| compound | symmetry | system | method | remark | result | lab value |
|---|---|---|---|---|---|---|
| Co2NiGe6 | P-3m1, no. 164 | - | r2SCAN | - | bulk modulus 134 GPa | - |
| RbBaTiTaO6 | R3m, no. 160 | - | r2SCAN | without LO-TO splitting | highest zone-center phonon frequency 831 cm-1 | - |
| Zn2Sn3O8 | P63mc | - | HSE06 | - | volume 12 Å³/atom | - |
| HgBe4TeSe3 | P3m1, no. 156 | temperature: 300 | Boltzmann equation in PET-MAD, on a structure that the potential relaxed and DFT didn't | - | free path beyond which half of the heat is carried at 300 K by the Boltzmann equation in a learned potential 44.6 nm; lattice thermal conductivity along a at 300 K by the Boltzmann equation in a learned potential 20.60 W/(m K); lattice thermal conductivity along b at 300 K by the Boltzmann equation in a learned potential 20.60 W/(m K); lattice thermal conductivity along c at 300 K by the Boltzmann equation in a learned potential 3.73 W/(m K) | - |
| PaRu3B | Pm-3m, no. 221 | (310)-oriented surface | r2SCAN | - | work function 4.1 eV | - |
| CrTiNbO6 | P-42_1m, no. 113 | - | r2SCAN+U | - | bulk modulus 229 GPa | - |
| MnCo7 | Im-3m, no. 229 | - | r2SCAN | - | shear modulus 108 GPa; Young's modulus 273 GPa | - |
| SnTe2 | P-3m1 | (01-12) surface | r2SCAN+rVV10 | - | surface energy 0.3 J/m2 | - |
| OsGaAl | P3_112, no. 151 | - | HSEsol | - | net magnetic moment 0.0 μB/atom | - |
| Pb2TeI2 | R-3m, no. 166 | - | r2SCAN+rVV10 | - | net magnetic moment 0.0 μB/atom | - |
| SrCa6Pd3O12 | P1, no. 1 | - | r2SCAN | - | formation energy -2.3 eV/atom | - |
| Rh3Zn2Al | P-3m1, no. 164 | spin-orbit: if heavy | r2SCAN | - | resistivity at 300 K of a square wire 8 nm wide in r2SCAN, with any correction for spin-orbit coupling 14.3 μΩ cm | - |
| VOF3 (vanadyl trifluoride) | R-3, no. 148 | - | r2SCAN | - | volume 15 Å³/atom | VOF3 (P21/c): volume 13.02 Å³/atom (183 K, diffraction) |
| CsTaMoReTe3 | P2_1/m, no. 11 | - | phonons alone in r2SCAN, at 300 K | - | mean free path of electrons at 300 K in r2SCAN 3.8 nm | - |
| CaTaNbO6 | P3 | - | r2SCANh, of the electrons alone, at long wavelengths | - | birefringence 0.339; refractive index 1.973 | - |
| Sr3Cr2Si3O12 | Ia-3d, no. 230 | - | r2SCAN+U | the crystal is unstable | energy given off in reacting with ice 1.05 eV per molecule | - |
| CdSb2 | Pna2_1, no. 33 | (301)-oriented surface | r2SCAN+rVV10 | may be polar | surface energy 0.5 J/m2 | - |
| Y5Ge3 | P63/mcm | - | r2SCAN | - | calculated band gap 0.0 eV | band gap 0 eV (metallic, no gap) |
| MgTiVN3 | P6_3mc, no. 186 | - | r2SCAN | - | formation energy -1.5 eV/atom | - |
| Cs2SeO3 (cesium selenite) | P-3m1, no. 164 | - | r2SCAN | - | net magnetic moment 0.0 μB/atom | - |
| Au2In4Bi | R-3m, no. 166 | - | r2SCAN | - | bulk modulus 64 GPa | - |
| MgB2C2 | Pnnm | - | r2SCAN | - | formation energy -0.2 eV/atom | - |
| InGaPb2 | P2/c, no. 13 | - | r2SCAN | - | net magnetic moment 0.0 μB/atom | - |
| AgGeSbO5 | Pna2_1, no. 33 | - | r2SCAN+rVV10 | - | shear modulus 41 GPa; Young's modulus 104 GPa | - |